Computed values

orthorhombic Zn9Cd (Amm2), at 7.5 gigapascals by r²SCAN -> density of states within about 0.2 eV of the Fermi level 0.203 states/eV per atom
rhombohedral HfTiCN (R3m), ε_[0001] = +1.5%, uniaxial by AM05 -> calculated band gap 0.00 eV
monoclinic InScY2N4 (P2/m), under biaxial strain of -2.4% in the (001) plane by PBE -> mean electron effective mass 0.27 electron masses
tetragonal Ca4PBiO (I4mm), under biaxial strain of +0.5% in the (100) plane by PBE -> lowest optical phonon at the zone centre (negative if imaginary) 76.19 cm⁻¹
Li5TaO5 (C2/m), -0.8% uniaxial strain along [100] by rSCAN -> energy relative to the unstrained cell 0.386 meV/atom, uniaxial stress, positive in tension -1.275 GPa
hexagonal Ni6LaSi4 (P-6m2) by PBE -> formation energy -0.64 eV per atom
hexagonal MoWSe2Te2 (P-6m2), ε_[1-100] = +1.5%, uniaxial by HSE06@PBE -> calculated smallest direct gap 1.094 eV
cubic Zn2Sr (Fd-3m) by RPBE -> volume 23.8 Å³ per atom [experimental value: Zn2Sr (Imma): volume = 24.28 Å³/atom (diffraction)]
MnFeNi (I4mm), +2.25% uniaxial strain along [001] by PBE (remark: not the ground state) -> mean transverse strain -0.621 %
tetragonal Mg3CdO4 (P-4m2) by GW (G0W0@PBEsol) -> calculated band gap 3.23 eV
monoclinic manganese silicon nitride (MnSiN2) (Cm) by SevenNet-0+D3(BJ) (machine-learned potential) -> formation energy -0.57 eV per atom
hexagonal Ga6Mn6Hf (P6/mmm) by r²SCAN -> density of states within about 0.4 eV of the Fermi level 0.704 states/eV per atom, spin polarisation near the Fermi level -22.00 %, largest spin moment on one atom 2.579 μB
cubic GeSi7 (P-43m), under biaxial strain of -3.6% in the (001) plane by r²SCAN -> lowest optical phonon at the zone centre (negative if imaginary) 115.0 cm⁻¹
rhombohedral Ga2PtIrSc4 (R-3m), under biaxial strain of -0.8% in the (0001) plane by AM05 -> density of states within about 0.2 eV of the Fermi level 0.492 states/eV per atom
NiCu7 (Cmmm) by GFN1-xTB (tight binding) -> shear modulus (Hill average) 18.37 GPa, Young's modulus (Hill average) 50.93 GPa
bcc Fe (Im-3m) by LAK (remark: doubtful) -> shear modulus (Hill average) 66.70 GPa, Young's modulus (Hill average) 174.7 GPa, elastic constant C11 197.6 GPa, elastic constant C12 130.8 GPa, elastic constant C44 105.7 GPa, Poisson's ratio (Hill average) 0.310 [experimental value: shear modulus = 82 GPa (α bcc), Young's modulus = 207 GPa (annealed), C11 = 241 GPa (α, 298 K), C12 = 138.1 GPa (bcc), C44 = 117 GPa (bcc), Poisson's ratio = 0.293 (293 K)]